First-principles data

Q: What does PBEsol give for Co$_3$AlRu$_3$ (R3m, rhombohedral) (-2.4% axial strain in the [0001] direction) (remark: not the ground state)?
A: The V/N is 12 Å3/atom.

Q: What does SCAN give for Ni$_2$IrV$_2$Si$_4$ (P3m1, trigonal)?
A: The V/N is 14 Å3/atom.

Q: What does PBEsol give for Be2HgZnTeSe3 (Cm) (+0.8% biaxial strain in the (001) plane)?
A: The V/N is 23 Å3/atom.

Task: estimate the HSE06 result for trigonal Mg6SSeTe4 (P3m1, trigonal).
Answer: V/N 30 Å3/atom

Task: estimate the MACE-MPA-0 (machine-learned potential) result for AlCoSc$_2$ (P4/mmm, tetragonal).
Answer: V/N 17 Å3/atom

Q: What does SG4 give for Tl-2212 (Tl$_2$Cu$_2$CaBa$_2$O$_8$)?
A: The V/N is 15 Å3/atom.
Experiment gives it a volume of 14.52 Å³/atom (diffraction).

Task: estimate the PBEsol result for RbKCs$_2$S$_6$ (Cm, monoclinic).
Answer: V/N 30 Å3/atom

Task: estimate the SevenNet-0 (machine-learned potential) result for Ni7LiCu4 (Pmm2).
Answer: V/N 11 Å3/atom

Task: estimate the PBEsol result for Zn$_5$In$_7$ (Pmm2, orthorhombic).
Answer: V/N 21 Å3/atom

Task: estimate the LDA result for Ir$_2$Sc$_4$Li (R$\bar{3}$m, rhombohedral).
Answer: V/N 18 Å3/atom

Task: estimate the HSE06+D3(BJ) result for C26H26S2 (P-1) (at 3 GPa) (remark: doubtful: the cell isn't fully relaxed).
Answer: V/N 8 Å3/atom
Measurements on C26H26S2 (P-1) at ambient pressure find a volume of 9.44 Å³/atom (120 K, diffraction).

Q: What does r2SCAN give for Al$_2$SSe$_2$ (Cc, monoclinic) (+1% axial strain in the [001] direction)?
A: The V/N is 24 Å3/atom.

Q: What does PET-OMat-S (machine-learned potential) give for NbHf$_3$CN$_2$ (Imm2, orthorhombic)?
A: The V/N is 13 Å3/atom.

Q: What does r2SCAN give for GaMnO$_3$ (P6$_3$/mmc, hexagonal)?
A: The V/N is 10 Å3/atom.

Q: What does PET-MAD-S 1.6 (machine-learned potential) give for Co$_2$TiZr$_2$Si$_3$ (Cmc2$_1$, orthorhombic) ((001) in-plane biaxial strain of -1%)?
A: The V/N is 15 Å3/atom.

Q: What does Stillinger-Weber (force field) give for Zn$_3$HgSe$_2$Te$_2$ (Pmm2, orthorhombic)?
A: The V/N is 27 Å3/atom.

Q: What does rSCAN give for LiICl$_2$ (P6$_3$/mmc, hexagonal) (under 2 GPa)?
A: The V/N is 25 Å3/atom.

Q: What does PBEsol give for MnSc$_2$Mg$_2$S$_6$ (C2/m, monoclinic)?
A: The V/N is 19 Å3/atom.

Q: What does PET-OMAD-S (machine-learned potential) give for Ag$_5$FCl$_4$ (I4/mmm, tetragonal) ((001) in-plane biaxial strain of +1.2%)?
A: The V/N is 21 Å3/atom.

Task: estimate the MACE-MPA-0 (machine-learned potential) result for IrBa$_3$O$_6$ (C2/m, monoclinic) ((010) in-plane biaxial strain of -2.4%).
Answer: V/N 17 Å3/atom

Q: What does LDA give for In$_6$ScY (P4/mmm, tetragonal)?
A: The V/N is 22 Å3/atom.

Task: estimate the HSE06+D3 result for CClN (Pmmn).
Answer: V/N 22 Å3/atom
Experimentally, CClN (Pmmn) has a volume of 21.63 Å³/atom (diffraction).

Task: estimate the MACE-MPA-0 (machine-learned potential) result for Pd$_4$La$_2$Si$_4$ON (P4/mmm, tetragonal).
Answer: V/N 16 Å3/atom

Q: What does r2SCAN give for Rb4NaI5 (Immm)?
A: The V/N is 47 Å3/atom.